DFT results

compound  space group  system  method  remark  result  lab value
NbP  Pnma  on the lattice of WP  GGA-PBE  -  theoretical band gap 0.00 eV  unstrained NbP (non-centrosymmetric tetragonal, I41md): band gap = 0 eV (metallic, no gap)
rock-salt cadmium sulfide  -  -  LDA  -  bulk modulus B 93 GPa  CdS (P63mc): bulk modulus = 62 GPa
rhombohedral Ge$_{3}$C  R3m  -  GFN1-xTB (tight binding)  -  θ$_{D}$ from the mean sound velocity 297.3 K  -
hexagonal LiRbS  P6$_{3}$/mmc  -  GGA-PBEsol  -  E$_{form}$ -1.17 eV per atom  -
monoclinic SnHfS$_{4}$  Pc  -  GGA-PBEsol  -  electron effective mass 0.49 m_0  -
monoclinic NaNiO$_{2}$ (sodium nickel oxide)  P2$_{1}$/c  +2% isotropic strain within the (001) plane  GGA-PBEsol  -  first-shell Na bond distance (max.) 2.468 Å; strain perpendicular to the (001) plane -1.514 %  -
tetragonal GeSi$_{3}$  P-4m2  biaxially strained by +2% in the (100) plane, cell otherwise fixed  PET-MAD-S 1.6 (machine-learned potential)  -  E(ε) − E(0) 10.14 meV per atom; mean in-plane stress σ$_{∥}$ (positive = tensile) 3.756 GPa  -
tetragonal InLa$_{6}$Mg  P4/mmm  -  GGA-PBEsol  -  electronic DOS in a window of about ±0.2 eV centered on the Fermi energy 1.312 states/eV per atom  -
Ca2PbP2  P-4m2  -  GGA-PBE  -  volume 26.9 Å3/atom  -
trigonal FePdCo  P-3m1  -  GGA-PBEsol  -  volume 12.3 Å3/atom  -
CsCl-type cesium fluoride  -  -  GGA-PBEsol  -  volume 23.0 Å3/atom  CsF (Fm-3m): volume = 27.11 Å³/atom (diffraction)
HfPt6Si6  P6/mmm  -  GGA-PBE  doubtful  electronic DOS in a window of about ±0.4 eV centered on the Fermi energy 0.460 states/eV per atom  -
trigonal Sc$_{2}$LuLaO$_{6}$  P-3m1  -  MACE-MPA-0 (machine-learned potential)  without LO-TO splitting  top zone-centre optical mode 660 cm⁻¹  -
tetragonal Bi$_{2}$Pd$_{2}$Ba  P4/mmm  -  MACE-MPA-0 (machine-learned potential)  doubtful: it relaxed to a cell whose proportions differ from the given one's by over 8%  C$_{44}$ 17.25 GPa; isotropic Poisson ratio (VRH) 0.292; longitudinal acoustic velocity (polycrystalline average) 2.497 km s⁻¹; transverse sound velocity v$_{t}$ of the polycrystalline aggregate 1.354 km s⁻¹; θ$_{D}$ from the mean sound velocity 147.1 K  -
trigonal Al$_{2}$CS  P3m1  -  GGA-PBEsol  -  electron effective mass 0.37 m_0  -
tetragonal AlCo$_{2}$La$_{2}$As  P4mm  -  GGA-PBE  -  magnetic moment 0.14 Bohr magnetons per atom  -